Simulation summary

formula & symmetry & case & experiment & method & remark & result \\
\hline
CaSi2 & - & (11-20) film, about 12 Å thick, with Ba for the outermost Ca & - & PBEsol & - & density of states within about 0.2 eV of the Fermi level 0.256 states/eV per atom \\
Al4GeO8 & C2/m & (001) surface, 7.6 Å film & - & HSE06@PBE & - & computed band gap 3.70 eV \\
Sc$_3$InN$_4$ & R$\bar{3}$m, No. 166 & neutral Li interstitial (Li$_{i}$), 32-atom cell, chemical potentials of the pure elements & - & PBEsol & - & formation energy 2.33 eV \\
MoSTe & Cm & - & - & LDA & - & computed widest gap near the Fermi level 0.648 eV; computed gap between filled and empty levels 0.648 eV \\
KO4Br & I41/a & Na substituting for K, 1 in 4 & - & optB88-vdW & doubtful: it includes the strain energy of another functional's geometry & substitution energy 0.69 eV \\
cubic AlSb(110) surface & - & 17.4 Å thin film & ionisation energy = 5.22 eV ((110) face) & HSE06@PBE & - & ionization potential 5.13 eV \\
GeO2 & I41/amd & (001) surface, 13.7 Å film & - & PBEsol & - & mean distance to the nearest neighbour 1.884 Å; distance between the film's outermost nuclei 12.37 Å; shortest distance between two atoms 1.868 Å \\
AuSn$_2$(001) surface & I4/mmm, No. 139 & 19.4 Å thin film & - & LDA & - & surface energy 0.40 J/m2 \\